[DFT-PBEsol] B27 titanium monosilicide: lattice constant a = 6.455 Å, lattice constant b = 3.621 Å, lattice constant c = 4.964 Å, density = 4.348 g/cm³, mean distance to the nearest neighbour = 2.468 Å, shortest distance from Ti to its first shell of neighbours = 2.544 Å [observed: a = 6.55, b = 3.64, c = 4.99 Å (published cell of synthetic TiSi, on the paper's own axes), density 4.34 g/cm³ (FeB type)]
[DFT-PBEsol] CdZnSnO4 [Pmma], +3% uniaxial strain along [001]: lattice constant a = 6.097 Å, lattice constant b = 3.238 Å, lattice constant c = 9.219 Å, density = 6.577 g/cm³, mean distance to the nearest neighbour = 2.041 Å, shortest distance from Sn to its first shell of neighbours = 1.996 Å
[DFT-r2SCAN] TiCu intermetallic [Amm2]: lattice constant a = 4.423 Å, lattice constant b = 2.748 Å, lattice constant c = 14.13 Å, density = 6.461 g/cm³, mean distance to the nearest neighbour = 2.614 Å, shortest distance from Cu to its first shell of neighbours = 2.521 Å [observed: TiCu (amorphous): density 6.25 g/cm³]
[DFT-PBE] Li2SrFe2 [P63/mmc]: lattice constant a = 9.587 Å, lattice constant c = 7.229 Å
[DFT-PBE] Sn₂GeSi [C2/m]: lattice constant a = 14.20 Å, lattice constant b = 4.307 Å, lattice constant c = 7.581 Å, density = 4.915 g/cm³, mean distance to the nearest neighbour = 2.552 Å, β of the conventional cell = 99.80 °
[DFT-PBEsol] B1 hafnium carbide: lattice constant a = 4.618 Å, density = 12.85 g/cm³, mean distance to the nearest neighbour = 2.309 Å [observed: a = 4.64 Å, density 12.5 g/cm³]
[DFT-PBEsol] HfTi3C3N [R3m], -1% biaxial strain in the (0001) plane: lattice constant a = 3.059 Å, lattice constant c = 30.18 Å, density = 7.579 g/cm³, mean distance to the nearest neighbour = 2.150 Å, shortest distance from Hf to its first shell of neighbours = 2.199 Å, longest distance from Hf to its first shell of neighbours = 2.228 Å
[DFT-PBEsol] SnSiC₂ [R3m]: lattice constant a = 3.322 Å, lattice constant c = 16.38 Å, density = 5.434 g/cm³, mean distance to the nearest neighbour = 1.950 Å, shortest distance from C to its first shell of neighbours = 1.850 Å, longest distance from C to its first shell of neighbours = 2.196 Å
[DFT-PBE] rhenium molybdenum oxide (ReMoO₅) [Cc], at 4 GPa: lattice constant a = 12.68 Å, lattice constant b = 4.797 Å, lattice constant c = 5.388 Å, density = 7.497 g/cm³, mean distance to the nearest neighbour = 1.879 Å, shortest distance from Re to its first shell of neighbours = 1.838 Å
[DFT-PBE] barium zinc sulfide (Ba₂ZnS₃) [Pnma], -1.5% biaxial strain in the (001) plane: lattice constant a = 11.98 Å, lattice constant b = 4.194 Å, lattice constant c = 12.89 Å, density = 4.472 g/cm³, mean distance to the nearest neighbour = 2.638 Å, shortest distance from Zn to its first shell of neighbours = 2.335 Å [observed: Ba2ZnS3 (Pnma): a = 12.05, b = 4.21, c = 12.65 Å (diffraction, on the paper's own axes); unstrained Ba2ZnS3 (orthorhombic, Pnma): density 4.52 g/cm³ (calculated from lattice parameters)]
[DFT-PBEsol] PdCoOS [R3m]: lattice constant a = 3.016 Å, lattice constant c = 19.07 Å, density = 7.076 g/cm³, mean distance to the nearest neighbour = 2.016 Å, shortest distance from O to its first shell of neighbours = 1.979 Å, longest distance from O to its first shell of neighbours = 2.003 Å
[DFT-PBE] cesium cobalt fluoride (Cs₃CoF₆) [Fm3̄m] (remark: not the ground state): lattice constant a = 9.585 Å, density = 4.312 g/cm³, mean distance to the nearest neighbour = 2.336 Å
[PBE+U] Sr2Cr2SiO7 [P21]: lattice constant a = 5.600 Å, lattice constant b = 7.543 Å, lattice constant c = 7.827 Å, β of the conventional cell = 90.70 °
[DFT-r2SCAN] rock-salt strontium sulfide [Fm3̄m]: lattice constant a = 6.043 Å, density = 3.602 g/cm³, mean distance to the nearest neighbour = 3.022 Å, shortest distance from S to its first shell of neighbours = 3.022 Å, longest distance from S to its first shell of neighbours = 3.022 Å [observed: a = 6.01 Å (diffraction), density 3.7 g/cm³ (cubic, 288 K)]
[DFT-PBEsol] In5AlP3As3 [P3m1]: lattice constant a = 4.183 Å, lattice constant c = 20.49 Å, density = 4.915 g/cm³, mean distance to the nearest neighbour = 2.536 Å, shortest distance from P to its first shell of neighbours = 2.539 Å, longest distance from P to its first shell of neighbours = 2.555 Å
[DFT-PBEsol] Ti₃NbCo₁₂ intermetallic [Cmmm], -1.5% biaxial strain in the (010) plane: lattice constant a = 6.967 Å, lattice constant b = 10.11 Å, lattice constant c = 4.927 Å, density = 9.027 g/cm³, mean distance to the nearest neighbour = 2.454 Å, shortest distance from Co to its first shell of neighbours = 2.446 Å